Bi2Te3-type In2Te3 in R-3m, sheet, 2 layers | optB88-vdW | N(E) within ~0.2 eV of E$_{F}$ 0.401 states/eV per atom
Y$_{3}$RhNi in P2$_{1}$/m, no. 11, (010) facet, 5.9 Å film | HSE | work function Φ 2.67 eV
In$_{3}$AlP$_{3}$Sb in Pm, no. 6, neutral Al-on-Sb antisite, 32-atom cell | HSE (remark: doubtful: the k-points may have missed a band edge, or a crossing of bands) | computed largest eigenvalue gap in the neighborhood of the Fermi level 0.532 eV | computed highest occupied to lowest unoccupied eigenvalue gap 0.532 eV
Ni$_{3}$Sn$_{2}$Sb in Cmcm, no. 63 | r²SCAN | N(E) within ~0.4 eV of E$_{F}$ 0.460 states/eV per atom
RhSn$_{4}$ in I4$_{1}$/acd, no. 142 | PET-OMAD-S (machine-learned potential) | formation enthalpy -0.32 eV/atom
MnPt$_{6}$Zn$_{5}$ in Cmmm, no. 65 | PBEsol+DMFT (remark: not the ground state) | long-time d-shell moment in the paramagnet (maximum over sites) 3.887 μ_B | maximum instantaneous local moment of a d shell 3.993 μ_B
La5As4Bi in I4/mmm | PET-OMat-S (machine-learned potential) | volume per atom 31.2 Å3/atom
HfGe2BiO8 in I-4m2, (100) surface, 6.8 Å film | r²SCAN | N(E) within ~0.2 eV of E$_{F}$ 0.195 states/eV per atom
TaMoS$_{4}$ in Pmma, no. 51, atomically thin sheet, 1 layer | HISS+SOC | computed energy band gap 0.00 eV
Pt$_{3}$CuAl$_{6}$ in P3m1, no. 156 | r²SCAN | volume per atom 15.7 Å3/atom
AgGaAl$_{5}$ in P4/mmm, no. 123, Cd dopant on a Ga site, 1 in 4 | rMS-RPBEl | N(E) within ~0.4 eV of E$_{F}$ 0.404 states/eV per atom
RhNiCuGa in F$\bar{4}$3m, no. 216, (110) facet, 6.1 Å film | r²SCAN | N(E) within ~0.2 eV of E$_{F}$ 0.888 states/eV per atom
BaAu3Bi3 in P63/m, (0001) surface, 7.2 Å film | HSE | computed energy band gap 0.35 eV
Si$_{15}$C in Cmm2, no. 35, neutral C interstitial, 32-atom cell, Si-rich | GGA-PBEsol | E$_{form}$ 1.49 eV
ordered Hf$_{0.75}$Ti$_{0.25}$Se$_{2}$ in R$\bar{3}$m, no. 166, atomically thin sheet, 2 layers | rev-vdW-DF2 | electron affinity (EA) 5.49 eV
Sn$_{5}$Ge$_{2}$Si$_{5}$ in P1, no. 1, neutral Si vacancy (next to 2 Ge, 1 Si and 1 Sn), 24-atom cell | HSE | computed highest occupied to lowest unoccupied eigenvalue gap 0.000 eV
Ca4PdAg in P4/mcc, Ni substituting for Pd, 1 in 4 | DFT-LDA (remark: doubtful: it includes the strain energy of another functional's geometry) | energy of substitution 1.41 eV
Mg5Zn3O8 in P2/m, Sb substituting for Mg (site 2 of 3), 1 in 10 | r²SCAN | unit cell dimension a 5.315 angstrom | b lattice parameter 3.000 angstrom | unit-cell parameter c 10.13 angstrom | mean distance between the dopant and its 6 nearest neighbours 2.381 angstrom | volume change per atom 6.194 %
layered perovskite Sr$_{2}$TiO$_{4}$, Sn dopant on a Ti site, 1 in 5 | DFT-LDA | computed largest eigenvalue gap in the neighborhood of the Fermi level 2.342 eV | computed highest occupied to lowest unoccupied eigenvalue gap 2.342 eV [lab value: undoped Sr2TiO4 (I4/mmm): band gap 3.25 eV (powder, photoelectrochemical photocurrent spectrum)]
Nb$_{8}$Pd in I4/mmm, no. 139, neutral H interstitial, 27-atom cell | r2SCAN+rVV10 | N(E) within ~0.4 eV of E$_{F}$ 0.813 states/eV per atom
PbSn$_{2}$HgTe$_{4}$ in Pmmm, no. 47, Au dopant on a Sn site, 1 in 8 | LAK | N(E) within ~0.4 eV of E$_{F}$ 0.303 states/eV per atom
Ta$_{2}$Nb$_{5}$ in C2/m, no. 12, Ti dopant on a Nb site (next to 9 Nb and 5 Ta), 1 in 20 | GGA-PBEsol | energy of substitution 0.08 eV
Na$_{3}$Ba$_{2}$SrAsSb$_{2}$ in Amm2, no. 38 | PBEsol+D3(BJ) (remark: doubtful: it includes the strain energy of another functional's geometry) | Na$_{3}$Ba$_{3}$AsSb$_{2}$–Na$_{3}$Sr$_{3}$AsSb$_{2}$ mixing energy (P$\bar{6}$2m endmembers as reference) 1.142 meV atom⁻¹
HfNb$_{2}$WN$_{4}$ in P$\bar{6}$m2, no. 187, (11$\bar{2}$0) facet, 4.5 Å film | r2SCAN+SOC (remark: doubtful: it includes the strain energy of another functional's geometry) | E$_{surf}$ 2.23 J/m^2